Computed values

BaTiSe3 in Pm-3m
functional: HSE06
volume: 25.4 Å³/atom

Na2TaBiS6 in R-3
functional: PBEsol
volume: 22.8 Å³/atom

Ti2CoRuGe2 in Pmc21, #26
functional: PET-OMat-S (machine-learned potential)
volume: 14.7 Å³/atom

B6PBi3Sb2 in P3m1, #156, ε_[1-100] = +1.6%, uniaxial
functional: SevenNet-0 (machine-learned potential)
volume: 18.9 Å³/atom

CaB2Te4 in I4/m, #87
functional: HSE06
volume: 28.4 Å³/atom

ZrPt3Ge2Si2 in Pm, #6
functional: SG4
volume: 16.8 Å³/atom

Rh3Pt2Ni in P3m1, #156
functional: r2SCAN
remark: not the ground state
volume: 14.1 Å³/atom

AlIn2N3 in Cmc21, #36
functional: PET-OMAD-S (machine-learned potential)
volume: 13.6 Å³/atom

InGa3PSb3 in Amm2, #38
functional: PET-MAD-S 1.6 (machine-learned potential)
volume: 28.0 Å³/atom

Ag2InSbSe4 in Fmmm
functional: r2SCAN
volume: 23.1 Å³/atom

Sn6SSeTe4 in P-3m1
functional: revTPSS
volume: 29.4 Å³/atom

C8H18N2O4 in C2/m, #12, at p = 2 GPa
functional: vdW-DF
volume: 7.9 Å³/atom
expt.: C8H18N2O4 (C2/m) at ambient pressure: volume = 8.38 Å³/atom (298 K, diffraction)

IrAgCu2Al4 in P3m1, #156
functional: MACE-MPA-0 (machine-learned potential)
volume: 15.3 Å³/atom

yttrium pentaphosphide in P21/m, #11, ε_[100] = +3%, uniaxial
functional: MACE-MPA-0+D3(BJ) (machine-learned potential)
volume: 20.0 Å³/atom

TlInSe in C2/m, #12
functional: PET-OMAD-S (machine-learned potential)
volume: 28.6 Å³/atom

Cu2HgSnTe4 in Ama2, #40
functional: BLYP
volume: 33.2 Å³/atom